formula  space group  case  theory  remark  result  experiment
Hf4 In1 N1  P2/m  tin substitutional on hafnium (site 3 of 5), 12.5% Sn  DFT-HSE06  doubtful: the average over energy may be far from the value at the Fermi level itself, and can even change the other way  density of electronic states g(E) within roughly 0.4 eV on either side of the Fermi level 0.385 states/eV per atom  -
B1 Pd4 Pt2  Fddd  neutral boron vacancy, 28-atom cell  DFT-HSE06  -  density of electronic states g(E) within roughly 0.4 eV on either side of the Fermi level 0.790 states/eV per atom  -
Ba2IrGaN  P4/mmm  Bi substituting for Ir, 1 in 6  vdW-DF3-opt1  -  density of electronic states g(E) within roughly 0.4 eV on either side of the Fermi level 0.638 states/eV per atom  -
CsNaHgF6  P312  -  DFT-PBEsol  -  density of electronic states g(E) within roughly 0.4 eV on either side of the Fermi level 0.620 states/eV per atom  -
Ge5Si4C  Cm  neutral Si vacancy (site 3 of 4), 30-atom cell  r2SCAN+SOC  -  density of electronic states g(E) within roughly 0.4 eV on either side of the Fermi level 0.260 states/eV per atom  -
ordered ZrTa$_2$MoSi$_{1.5}$Ge$_{0.5}$  C2  -  MS-PBEl  -  density of electronic states g(E) within roughly 0.4 eV on either side of the Fermi level 0.663 states/eV per atom  -
In4 Sb3 Se1  I$\bar{4}$2m  tungsten substitutional on antimony (site 2 of 2), 1 in 12  DFT-HSE06  -  density of electronic states g(E) within roughly 0.4 eV on either side of the Fermi level 0.182 states/eV per atom  -
Co3CuS8  R-3  Se substituting for S (next to 3 Co and 1 S), 1 in 16  HISS  doubtful: the cell isn't fully relaxed  density of electronic states g(E) within roughly 0.4 eV on either side of the Fermi level 0.249 states/eV per atom  -
Ba4 S2 Sb1  P2$_1$/m  -  HISS  -  density of electronic states g(E) within roughly 0.4 eV on either side of the Fermi level 0.488 states/eV per atom  -
Ba3 O7 Rh2  I4/mmm  neutral oxygen vacancy (site 2 of 3), 24-atom cell  DFT-HSE06  -  density of electronic states g(E) within roughly 0.4 eV on either side of the Fermi level 0.147 states/eV per atom; spin polarization near the Fermi level -76.44 %; total spin magnetic moment of the cell 4.003 μB; highest spin moment of any atom 1.099 μB  -
Ca4MgAg  P4/mmm  Li substituting for Ag, 1 in 4  rev-vdW-DF2  -  density of electronic states g(E) within roughly 0.4 eV on either side of the Fermi level 0.885 states/eV per atom  -
Ag4 Pd1 Sr1  F$\bar{4}$3m  lanthanum substitutional on strontium, 1 in 4  TPSS  doubtful: the average over energy may be far from the value at the Fermi level itself, and can even change the other way  density of electronic states g(E) within roughly 0.4 eV on either side of the Fermi level 0.348 states/eV per atom  -
Nb3 Pt2 Ti3  R32  -  SOGGA  -  density of electronic states g(E) within roughly 0.4 eV on either side of the Fermi level 0.739 states/eV per atom  -
1T-TiSe2  P-3m1  V substituting for Ti, 1 in 9  r2SCAN+D3(BJ)  -  density of electronic states g(E) within roughly 0.4 eV on either side of the Fermi level 0.300 states/eV per atom; spin polarization near the Fermi level 35.02 %; total spin magnetic moment of the cell 1.52 μB; highest spin moment of any atom 1.528 μB  -
Mo1 N3 W2  C2  neutral tungsten-on-molybdenum antisite defect, 36-atom cell  DFT-HSE06  -  density of electronic states g(E) within roughly 0.4 eV on either side of the Fermi level 0.446 states/eV per atom  -
N1 Ti6  P$\bar{3}$1m  neutral nitrogen vacancy, 28-atom cell  SG4  -  density of electronic states g(E) within roughly 0.4 eV on either side of the Fermi level 1.038 states/eV per atom  -
As1 Pt5 Zn1  P4/mmm  neutral zinc-on-arsenic antisite defect, 28-atom cell  DFT-HSE06  -  density of electronic states g(E) within roughly 0.4 eV on either side of the Fermi level 0.470 states/eV per atom  -
Cu6 Pd1 Rh1  P4/mmm  neutral palladium vacancy, 32-atom cell  DFT-PBEsol  -  density of electronic states g(E) within roughly 0.4 eV on either side of the Fermi level 0.707 states/eV per atom  -
MgIrZn2O6  R3  -  DFT (LDA)  -  density of electronic states g(E) within roughly 0.4 eV on either side of the Fermi level 0.537 states/eV per atom  -
MoN  P63/mmc  Zr substituting for Mo (site 1 of 2), 1 in 36  DFT-r2SCAN  -  density of electronic states g(E) within roughly 0.4 eV on either side of the Fermi level 0.383 states/eV per atom  -
Ir3 Nb4 Rh1  Pmmm  neutral iridium vacancy (next to 4 Ir and 8 Nb), 32-atom cell  SOGGA  -  density of electronic states g(E) within roughly 0.4 eV on either side of the Fermi level 0.857 states/eV per atom  -
L10 CoPt  P4/mmm  -  BLYP  -  density of electronic states g(E) within roughly 0.4 eV on either side of the Fermi level 1.187 states/eV per atom; spin polarization near the Fermi level -59.67 %; highest spin moment of any atom 1.853 μB  ordered moment = 1.7 μB (for Co, on a powder)
In1 Sb1 Zr6  Pm$\bar{3}$  -  optB88-vdW  -  density of electronic states g(E) within roughly 0.4 eV on either side of the Fermi level 1.274 states/eV per atom  -
Al12 Rh1 Ru1  Amm2  -  WC  -  density of electronic states g(E) within roughly 0.4 eV on either side of the Fermi level 0.322 states/eV per atom  -
Co2 Fe1 N1 Pd1  P2/m  arsenic substitutional on nitrogen, 1 in 6  DFT (LDA)  -  density of electronic states g(E) within roughly 0.4 eV on either side of the Fermi level 1.077 states/eV per atom; spin polarization near the Fermi level -48.06 %; total spin magnetic moment of the cell 31.16 μB; highest spin moment of any atom 2.596 μB  -
Sr2Rh3AgSb4  P-4m2  neutral Rh vacancy (4-fold site), 30-atom cell  DFT-HSE06  -  density of electronic states g(E) within roughly 0.4 eV on either side of the Fermi level 0.401 states/eV per atom  -
Al3 Ni1 Pt1 Rh1  P4mm  -  WC  -  density of electronic states g(E) within roughly 0.4 eV on either side of the Fermi level 0.399 states/eV per atom  -
Ga8 Pd4 Y1  C2/m  neutral gallium vacancy (14-fold site), 26-atom cell  DFT-PBEsol  -  density of electronic states g(E) within roughly 0.4 eV on either side of the Fermi level 0.385 states/eV per atom  -
Ga4 Mg7  P$\bar{6}$m2  neutral gallium vacancy (10-fold site), 33-atom cell  DFT-r2SCAN  -  density of electronic states g(E) within roughly 0.4 eV on either side of the Fermi level 0.299 states/eV per atom  -
V5 W4  I4/mmm  -  DFT-r2SCAN  -  density of electronic states g(E) within roughly 0.4 eV on either side of the Fermi level 1.021 states/eV per atom  -
Co1 Ge4 Ni3  Pm  neutral nickel vacancy (site 1 of 3), 32-atom cell  DFT-HSE06  -  density of electronic states g(E) within roughly 0.4 eV on either side of the Fermi level 0.222 states/eV per atom  -
BaCaAu10  Pmmm  neutral O interstitial, 24-atom cell  DFT-HSE06  -  density of electronic states g(E) within roughly 0.4 eV on either side of the Fermi level 0.244 states/eV per atom  -